The (010) surface plane of Ge1 Ni2 Si1 (space group #26) (slab thickness = 11.5 Å) was studied in DFT (PBEsol), where its electron work function equals 4.21 eV.

The (001) surface of MnP-type IrSi (space group Pnma) (9.4 Å film) was studied in DFT (PBEsol), where its electron work function equals 4.82 eV. In experiments on IrSi (Pnma), the work function is 5.08 eV (photoemission in UHV).

Within DFT-LDA, the (11$\bar{2}$0) surface plane of Hf1 N2 Ta1 (space group #187) (slab thickness = 9.0 Å) is found to have an electron work function of 3.86 eV.

A (001) film of ScN (about 11 Å thick, with Ti for the outermost Sc) was studied in WC, where its electron work function equals 3.09 eV.

The (010) surface plane of Mn1 V3 (space group #65) (slab thickness = 8.5 Å) was studied in DFT (PBE) (remark: doubtful), where its electron work function equals 4.79 eV.

The (001) surface plane of rock-salt InN (space group #225) (slab thickness = 4.7 Å) was studied in DFT (PBE) (remark: doubtful), where its electron work function equals 4.27 eV.

Cl substituting for Te (next to 3 Ge and 3 Sb) in a sheet of GeSb2SeTe3 (1 in 12) was studied in r2SCAN meta-GGA (remark: doubtful), where its electron work function equals 4.06 eV.

Within DFT (PBEsol), the (11$\bar{2}$0) surface plane of WC-type NbN (slab thickness = 4.4 Å) is found to have an electron work function of 3.87 eV. In the lab, NbN (phase not stated) shows a work function of 3.92 eV.

The (110) surface plane of In1 Li3 (space group #225) (slab thickness = 4.7 Å) was studied in r2SCAN meta-GGA, where its electron work function equals 3.18 eV.

A 2D sheet of Se1 Te1 Zr1 (space group #156) (4L) was studied in optB86b-vdW (remark: doubtful), where its electron work function equals 5.04 eV.

The (001) surface plane of rock-salt YAs (slab thickness = 14.6 Å) was studied in r2SCAN meta-GGA (remark: doubtful), where its electron work function equals 3.99 eV.

The (100) surface plane of Co1 Mo1 Si1 (space group #62) (slab thickness = 12.1 Å) was studied in DFT (PBE), where its electron work function equals 4.80 eV.

Within DFT (PBEsol), the (100) surface plane of Cu1 Ta1 Zr1 (space group #107) (slab thickness = 8.6 Å) is found to have an electron work function of 3.93 eV.

The (001) surface plane of cubic V$_{4}$GaS$_{8}$ (slab thickness = 9.6 Å) was studied in DFT (PBEsol), where its electron work function equals 5.24 eV.

A (10-10) film of PdTe2 (about 11 Å thick) was studied in DFT (PBEsol), where its electron work function equals 4.91 eV.

Within DFT (PBEsol), the (110) surface plane of Be1 Os2 Si1 (space group #225) (slab thickness = 6.1 Å) is found to have an electron work function of 5.10 eV.

Within r2SCAN meta-GGA, the (001) surface plane of fcc Co (slab thickness = 13.9 Å) is found to have an electron work function of 4.39 eV. When Co (fcc, Fm-3m) is measured, the work function is 5 eV.

The (0001) surface plane of Bi3 Pt2 Sb1 (space group #148) (slab thickness = 7.9 Å) was studied in r2SCAN meta-GGA, where its electron work function equals 4.16 eV.

The (010) surface of PtGe2 (space group Pnnm) (12.6 Å film) was studied in DFT (PBE), where its electron work function equals 4.55 eV.

The (11$\bar{2}$0) surface plane of Al1 B2 (space group #191) (slab thickness = 9.0 Å) was studied in rSCAN, where its electron work function equals 4.90 eV.

The (11$\bar{2}$0) surface plane of Co1 Ni1 Si4 (space group #166) (slab thickness = 5.7 Å) was studied in DFT (PBEsol), where its electron work function equals 4.94 eV.

The (110) surface plane of rock-salt LuSe (slab thickness = 9.8 Å) was studied in DFT (PBEsol), where its electron work function equals 3.40 eV.

The (110) surface plane of NaCl-type AlAs (slab thickness = 13.0 Å) was studied in rSCAN, where its electron work function equals 4.84 eV.

Within DFT (PBE), the (11$\bar{2}$0) surface plane of Hf1 N2 W1 (space group #187) (slab thickness = 4.4 Å) is found to have an electron work function of 3.73 eV.

Within DFT (PBEsol), the (110) surface plane of In1 Ti1 (space group #123) (slab thickness = 4.2 Å) is found to have an electron work function of 4.20 eV.

The (10$\bar{1}$0) surface plane of In1 La1 Pt1 (space group #189) (slab thickness = 19.8 Å) was studied in r2SCAN meta-GGA, where its electron work function equals 2.88 eV.

The (110) surface of CoPdNi (space group I4mm) (7.3 Å film) was studied in DFT (PBEsol), where its electron work function equals 4.96 eV.

Within DFT (PBE), the (100) surface plane of Mn1 P1 V1 (space group #129) (slab thickness = 6.9 Å) (remark: doubtful) is found to have an electron work function of 4.28 eV.

Within DFT (PBEsol), the (11-20) surface of LaRu3SiSb (space group P-6m2) (5.7 Å film) is found to have an electron work function of 4.00 eV.

The (010) surface plane of Ca2 In1 (space group #62) (slab thickness = 8.0 Å) was studied in WC, where its electron work function equals 2.42 eV.

The (111) surface of Pd (space group Fm-3m) (13.7 Å film) was studied in r2SCAN meta-GGA, where its electron work function equals 5.24 eV. Experimentally, it has a work function of 5.67 eV ((111) face, from a review of measurements).

The (001) surface plane of 3C-Ag (slab thickness = 8.2 Å) was studied in DFT (PBE), where its electron work function equals 4.19 eV. When it is measured, the work function is 4.64 eV (fcc, single crystal, (001) face).